## SiH3I in Pmn21, orthorhombic, P = 4.5 GPa
HSE06+D3 results
calculated band gap: 3.35 eV

## tin triphosphide in Pmm2, orthorhombic
vdW-DF3-opt2 results
volume: 19.5 Å³ per atom
expt.: SnP3 (R-3m): volume 20.65 Å³/atom (diffraction)

## WAs2 in C2/m, -0.5% biaxial strain in the (001) plane
DFT (r2SCAN) results
lattice constant a: 9.027 Å
lattice constant b: 3.332 Å
lattice constant c: 7.728 Å
density: 10.93 g/cm³
mean distance to the nearest neighbour: 2.535 Å
shortest distance from As to its first shell of neighbours: 2.419 Å
expt.: WAs2 (C2/m): a = 9.079, b = 3.318, c = 7.692 Å (on the paper's own axes)

## Ag2NiY3 in C2/m, monoclinic
DFT (r2SCAN) results
volume: 22.3 Å³ per atom

## vanadium disulfide in R-3m, rhombohedral, -0.8% biaxial strain parallel to (0001)
PBEsol+SOC results
net moment: 0.00 μB per atom

## ordered GaSe0.5S0.5 in P2/m, monoclinic
hybrid DFT (HSE06) results
remark: without LO-TO splitting
top optical phonon: 372 cm⁻¹
expt.: GaSe0.5S0.5 (alloy, layered hexagonal, P63/mmc): highest zone-centre phonon 340 cm⁻¹ (Raman spectroscopy)

## TaNbSi3C5 in P3m1, at 3 GPa
DFT (PBEsol) results
calculated band gap: 0.00 eV

## AgTaTiC in R3m, rhombohedral
DFT (PBEsol) results
volume: 14.2 Å³ per atom